Compound, Space group, System, expt., Functional, Remark, Result
rhombohedral NiO, R3̄m, -, "ordered moment 2 μB (rhombohedral, for Ni, neutron diffraction)", revPBE, -, maximum site-projected spin moment 1.342 μB
NiCO3, R-3c, -, "ordered moment 1.9 μB (for Ni, at 4.5 K, by neutron diffraction, on a powder)", DFT-LDA, not the ground state, maximum site-projected spin moment 1.566 μB
rhombohedral TiFeO₃, R3c, -, "TiFeO3 (R-3): ordered moment 4 μB (for Fe, approximate, neutron diffraction)", revTPSS, -, maximum site-projected spin moment 3.637 μB
orthorhombic Ca₅Fe₁₇Ge₈, Amm2, -, -, GGA-PBE, -, maximum site-projected spin moment 2.350 μB
monoclinic FeCl₂, C2/m, under biaxial strain of +1.5% in the (001) plane, "unstrained FeCl2 (hexagonal, R-3m): ordered moment 4.4 μB (for Fe, neutron diffraction)", GGA-PBEsol, not the ground state, maximum site-projected spin moment 3.364 μB
trigonal Zn₄V₂O₉, P3̄c1, -, -, PBE+U, -, maximum site-projected spin moment 0.000 μB
hexagonal Mg₈Fe₃Sn, P6₃cm, -, -, GGA-PBE, -, maximum site-projected spin moment 2.330 μB
cubic LiTl₂FeF₆, Fm3̄m, -, -, r²SCAN, -, maximum site-projected spin moment 4.270 μB
orthorhombic Fe₄O₃F₅, Amm2, -1.5% axial strain in the [010] direction, -, GGA-PBE, -, "maximum site-projected spin moment 3.540 μB; E_strain 1.524 meV/atom; σ (uniaxial, tension positive) -2.495 GPa"
MnZnSb2O7, C2, +0.8% uniaxial strain along [010], -, GGA-PBE, -, "maximum site-projected spin moment 4.420 μB; E_strain 0.057 meV/atom; σ (uniaxial, tension positive) 0.280 GPa"
hexagonal Mn₃Sn, P6₃/mmc, under biaxial strain of -0.5% in the (0001) plane, "unstrained Mn3Sn (P63/mmc): ordered moment 3 μB (for Mn, by neutron diffraction)", GGA-PBE, -, maximum site-projected spin moment 1.806 μB
tetragonal Eu₂WB₂, P4₂/mnm, -, -, PBE+U, -, maximum site-projected spin moment 6.740 μB
cubic AuInCr₄S₈, F4̄3m, ferromagnetic (001) sheets with alternating magnetization, -, PBE+rVV10L, -, maximum site-projected spin moment 2.736 μB
monoclinic Mn₂P₂S₃Se₃, Cm, -, "MnPS1.5Se1.5 (alloy, layered rhombohedral, MnPSe3 type, R-3): ordered moment 4.37 μB (for Mn, 15 K, neutron magnetic PDF)", rSCAN, -, maximum site-projected spin moment 4.246 μB
rhombohedral MnS, R3̄m, under biaxial strain of -1.6% in the (0001) plane, "unstrained MnS (α, Fm-3m): ordered moment 5 μB (for Mn, low temperature, neutron diffraction)", GGA-PBEsol, -, maximum site-projected spin moment 4.005 μB; E_strain 3.848 meV/atom; mean biaxial stress (tension positive) -2.287 GPa
MgV6Ge6, P6/mmm, -, -, GGA-PBE, -, maximum site-projected spin moment 0.000 μB
rhombohedral VRhO₃, R3c, -, -, r²SCAN, -, maximum site-projected spin moment 1.800 μB
LiV2F7, C2/c, -, -, r²SCAN, -, maximum site-projected spin moment 1.880 μB
Bi2ScFeO6, Cm, -, -, WC, -, maximum site-projected spin moment 3.825 μB
Mn2PCl, R-3m, at 6 GPa, -, r²SCAN, -, maximum site-projected spin moment 3.905 μB
CoMn2ReO6, P-1, -, -, r²SCAN, -, maximum site-projected spin moment 4.470 μB
tetragonal HfVTi₂O₈, P422, -, -, GGA-PBE, -, maximum site-projected spin moment 0.918 μB
hexagonal Eu₅Zn₅In, P6̄m2, -, -, PBE+U, -, maximum site-projected spin moment 6.780 μB
Fe3PtNi, P4mm, "+2.4% uniaxial strain along [001], other dimensions held", -, GGA-PBEsol, -, "maximum site-projected spin moment 2.794 μB; σ (uniaxial, tension positive) 6.098 GPa"